HSE06 predicts that As2K2Si (Ibam, #72) has a calculated min. direct gap of 2.09 eV and a calculated E_g^SOC of 1.70 eV.
HSE06 gives SrBi2Nb2O9 (Cmc21) a calculated min. direct gap of 3.64 eV. In the lab, it shows a band gap of 3.43 eV (orthorhombic).
HSE06 gives monoclinic indium germanate a calculated min. direct gap of 3.82 eV. When it is measured, the band gap is 4.43 eV.
r²SCAN+rVV10 predicts that 3R-niobium disulfide has a calculated min. direct gap of 0.32 eV.
HSE06+D3 gives Li2SnSe3 (Cc) a calculated min. direct gap of 2.32 eV, a calculated E_g^SOC of 2.23 eV, a density ρ of 4.28 g/cm³ and an energy relative to the most stable decomposition products of 18 meV/atom. As measured, Li2SnSe3 (monoclinic) has a density of 4.078 g/cm³ (single crystal, calculated from X-ray cell).
r²SCANh gives Bi2O5Zr (P21/c, #14) (without spin polarization) a calculated min. direct gap of 3.07 eV and a density ρ of 9.13 g/cm³.
HSE06 predicts that Ca2BiFeS5 (Pnma) has a calculated min. direct gap of 2.10 eV and a calculated E_g^SOC of 1.76 eV.
HSE06 gives Ag2SnTe3 (Cc, #9) a calculated min. direct gap of 0.30 eV.
HSE06 predicts that Hg4Se6Si (Cc, #9) has a calculated min. direct gap of 0.73 eV.
HSE06 gives S4Tl4Zr (P-1, #2) a calculated min. direct gap of 2.13 eV.
HSE06+D3 predicts that CuHg2GaTe4 (Pmn21) has a calculated min. direct gap of 0.81 eV, a calculated E_g^SOC of 0.55 eV, a density ρ of 7.32 g/cm³ and an energy relative to the most stable decomposition products of 15 meV/atom.
HSE06 gives SrMg2Bi2 (P-3m1) a calculated min. direct gap of 1.06 eV and a calculated E_g^SOC of 0.41 eV.
HSE06+D3 gives DyAsTe (Pnma) (remark: 4f levels left out) a calculated min. direct gap of 0.62 eV and a calculated E_g^SOC of 0.47 eV.
HSE06 predicts that Cs4IrO4 (C2/m, #12) has a calculated min. direct gap of 2.33 eV and a calculated E_g^SOC of 2.18 eV.
r²SCAN+rVV10 predicts that spinel magnesium indium sulfide has a calculated min. direct gap of 2.16 eV.
HSE06 predicts that CdI2-type hafnium disulfide has a calculated min. direct gap of 2.72 eV and a calculated E_g^SOC of 1.69 eV. As measured, it has a band gap of 2.0 eV (1T layered).